As measured, NbO2 (I41/a) has a = 4.837 Å (tetragonal, subcell; superstructure a is 2√2 times larger, X-ray and electron diffraction). α-NbO₂ was studied in BLYP, where its lattice constant a equals 13.920 Å and its lattice constant c equals 6.104 Å.
In experiments on Li2TiGeO5 (P4/nmm), a = 6.611, c = 4.437 Å (X-ray powder diffraction). Within r2SCAN+rVV10, natisite-type Li₂TiGeO₅ is found to have a lattice constant a of 6.595 Å and a lattice constant c of 4.390 Å.
Within r2SCAN0, triclinic Tl₄Nb₂S₁₁ (#2) is found to have a lattice constant a of 8.032 Å, a lattice constant b of 9.062 Å, a lattice constant c of 13.273 Å, a cell angle α of 72.16 degrees, a cell angle β of 88.78 degrees and a cell angle γ of 84.85 degrees.
In the lab, HfPdSn (F-43m) shows a = 6.299 Å (diffraction). half-Heusler HfPdSn was studied in PBE+D3, where its lattice constant a equals 6.302 Å.